Computed values

1. 1T-HfSe2 in P-3m1, #164: optB86b-vdW volume 24.9 Å^3/atom
2. MoV3 in Fm-3m, #225: r2SCAN meta-GGA volume 13.8 Å^3/atom
3. cubic HfO2 in Fm-3m: DFT (PBEsol) volume 10.7 Å^3/atom [experiment: volume = 11.15 Å³/atom (diffraction)]
4. In2HfY2 in Immm, #71: DFT (PBEsol) longitudinal sound velocity vl (polycrystalline) 3.998 km s⁻¹, transverse wave speed cT in a polycrystalline solid 2.202 km s⁻¹, ΘD (elastic) 246.4 K
5. SrIn2I4 in C2/m, -2.4% biaxial strain in the (010) plane, other dimensions held: rVV10 lowest zone-centre optic mode frequency (negative when imaginary) 26.03 cm⁻¹
6. TaNbCN in P31m, #157: r2SCAN meta-GGA density of states N(E) averaged over approximately EF ± 0.4 eV 0.344 states/eV per atom
7. ZnBeSi2SbP3 in P1, #1: r2SCAN meta-GGA volume 19.6 Å^3/atom
8. Zn4BeS2Se3 in R3m, #160: r2SCAN meta-GGA (remark: without LO-TO splitting) ω_max(Γ) 546 cm⁻¹
9. InAu2Cu in P4/mmm, #123: DFT (PBEsol) elastic stiffness coefficient c13 135.2 GPa, elastic stiffness coefficient c33 160.1 GPa, elastic stiffness coefficient c44 45.18 GPa, orientationally averaged unscreened plasma frequency 8.409 eV, Drude ħω_p (ab-plane component) 8.280 eV, intraband plasma frequency ωp (E ∥ c) 8.660 eV
10. Bi2O2Se in I4/mmm, #139, (110) biaxial strain, ε = +3%: HSE06 hybrid DFT computed Eg (direct) 1.834 eV, strain energy 15.98 meV/atom, average of the two in-plane principal stresses (tension taken as positive) 4.548 GPa
11. HfVInC in P-3m1: DFT-LDA density of states N(E) averaged over approximately EF ± 0.2 eV 0.573 states/eV per atom
12. Ti2Ba3O7 in Fmm2, #42, -1.5% [010] uniaxial strain: SevenNet-0 (machine-learned potential) volume 15.0 Å^3/atom
13. Pb2CaSrO6 in Pmc2_1, #26: SevenNet-0 (machine-learned potential) lowest zone-centre optic mode frequency (negative when imaginary) 48.18 cm⁻¹
14. Y2NiSiO6 in R-3, #148: HSE06 hybrid DFT cell length a 5.328 Å, cell length c 12.50 Å, calculated density 5.845 g/cm3, average nearest-neighbor distance ⟨dNN⟩ 1.896 Å, mean nearest-neighbour (NN) distance of yttrium for a coordination number of 3 2.223 Å
15. In3Pd2Pt in P4/mmm, #123: HSE06 hybrid DFT density of states N(E) averaged over approximately EF ± 0.2 eV 0.315 states/eV per atom
16. In3GaSb4 in R3m: r2SCAN meta-GGA (remark: metallic, and in good metals electrons carry most of the heat; the lattice part leaves out scattering by electrons, so may be too high) lowest zone-centre optic mode frequency (negative when imaginary) 30.05 cm⁻¹, isotropic average of the lattice thermal conductivity tensor at 300 K 11.15 W/mK, in-plane (⊥ c) lattice thermal conductivity at 300 K 11.74 W/mK, Tr(κL)/3 at 300 K with zero isotopic mass variance 11.23 W/mK